Calculated properties

Crystal; Space group; System; Theory; Volume [Å^3/atom]; observed
GeS2 (germanium disulfide); I-4, #82; -; HSE; 52.4; GeS2 (I-42d): volume 22.88 Å³/atom (diffraction)
AuTaO4; P-1, #2; -; r²SCAN; 13.1; -
CuZrO3; P-1; -; r²SCAN; 11.4; -
BaFe2TiO6; C2/c, #15; -; r2SCAN+U; 13.5; -
Sr3ZrSe5; C2/m, #12; -; r²SCAN; 32.0; -
CaSc2Si2; Pnma; -; r²SCAN; 22.9; -
Zn2NiPtS4; P42nm, #102; -; r2SCAN+rVV10; 18.5; -
BaB2C4; Cmcm, #63; -; r2SCAN+rVV10; 13.3; -
Co12Pd4N3; P4/mmm, #123; -; r²SCAN; 11.1; -
Ga5Si; Cmce; no spin; r²SCAN; 19.3; -
MgNiFeSnSe4; P-4m2, #115; -; r2SCAN+rVV10; 21.7; -
InVTe3; P21/m, #11; -; r2SCAN+rVV10; 30.6; -
TiV2O4; Ama2, #40; -; r2SCAN+U; 10.9; -
LiHgPb2; P4/mmm, #123; -; r²SCAN; 24.8; -
Zr2PtSb4; P21/m, #11; -; r2SCAN+rVV10; 22.8; -
Ti4Cr2AlSn; P-4m2; -; r²SCAN; 16.6; -
Pt2WO5; P1, #1; -; r²SCAN; 13.9; -
K4FeTe3; Cmc21, #36; -; r²SCAN; 36.2; -
MnPtS4; Imma, #74; -; r²SCAN; 19.6; -
DyZr3N2; Amm2; -; r²SCAN; 17.0; -
V3Mn3C; Fd-3m, #227; -; GGA-PBEsol; 10.9; -
Na2FeAlMo2O10; P3m1, #156; -; r2SCAN+U; 13.1; -
Cs2Co3FeTe4; P1; -; r²SCAN; 28.6; -
Zr2WSe7; Pm; -; r2SCAN+rVV10; 23.9; -